[rigid-ion Morse (force field)] ZrO2 (space group P42/nmc), -3% uniaxial strain along [001] (remark: doubtful: this method may have relaxed the cell to another structure than the given one): cell volume per atom = 10.8 A^3/atom [expt.: unstrained ZrO2 (P42/nmc): volume 11.13 Å³/atom (diffraction)]